Computed values

orthorhombic Zr2O (zirconium oxide) (Pnnm, #58) | r2SCAN meta-GGA | volume: 15.9 Å³ per atom
orthorhombic Ge6S4SeSnTe2 (Imm2, #44) | r2SCAN meta-GGA | volume: 24.3 Å³ per atom
Ga4PBiSb2 (P-42m) | PET-OMat-S (machine-learned potential) | volume: 28.4 Å³ per atom
monoclinic AlAs4Ca4Ga3O4 (Cm, #8) | GGA-PBEsol | volume: 18.5 Å³ per atom
tetragonal KInTe2 (potassium indium telluride) (I4/mcm, #140) | HSE06 hybrid DFT | volume: 35.4 Å³ per atom [measured: volume 33.78 Å³/atom (296 K, diffraction)]
hexagonal intermetallic PtAu3 (P-6m2, #187) | PET-MAD-S 1.6 (machine-learned potential) | volume: 17.1 Å³ per atom
rhombohedral MgHg2Zn2Te5 (magnesium mercury zinc telluride) (R3m, #160) | HSE06 hybrid DFT | volume: 32.4 Å³ per atom
monoclinic diphosphorus triselenide (P2Se3) (P21/c, #14) | rev-vdW-DF2 (remark: doubtful: it relaxed to a cell whose proportions differ from the given one's by over 8%) | volume: 24.3 Å³ per atom
Au3Al3Se5S (Cm) | r2SCAN meta-GGA | volume: 22.3 Å³ per atom
orthorhombic Al2OSe2 (Imm2, #44) | GGA-PBEsol | volume: 22.5 Å³ per atom
monoclinic OSSi2Sr6 (C2/m, #12) | MS1 | volume: 30.1 Å³ per atom
monoclinic Ca4Ir4La3YZn4 (C2, #5) | SevenNet-l3i5 (machine-learned potential) | volume: 24.6 Å³ per atom